Formula & Space group & Case & experiment & Method & Remark & Result \\
\hline
CdZrN2 & I41/amd, #141 & - & - & PET-OMat-S (machine-learned potential) & - & formation energy -0.71 eV/atom \\
MgLaYAl & P-43m, #215 & - & - & HSE06 & doubtful: it includes the strain energy of another functional's geometry & energy relative to the F-43m order 19.11 meV/atom \\
Pd3Sn & P63/mmc, #194 & - & Pd3Sn (Pm-3m): volume = 15.71 Å³/atom (diffraction) & r2SCAN & - & volume 16.1 Å³/atom \\
SnZn4Se4Te & R3m, #160 & - & - & rev-vdW-DF2 & - & density of states within about 0.2 eV of the Fermi level 0.138 states/eV per atom \\
MnPtCu2 & P4/mmm & - & - & HSE06 & - & net magnetic moment 1.19 μB/atom \\
HfPdFeGa & I-4m2 & +3.6% shear strain between [001] and [110] & - & AM05 & - & theoretical band gap 0.00 eV \\
RuCrSb2 & Pmc21, #26 & parallel spins & - & AM05 & - & net magnetic moment 0.71 μB/atom \\
ordered CuZn0.5Cd0.5GaS3 & P1, #1 & - & - & r2SCAN+D3(BJ) & - & mean electron effective mass 0.17 m_e \\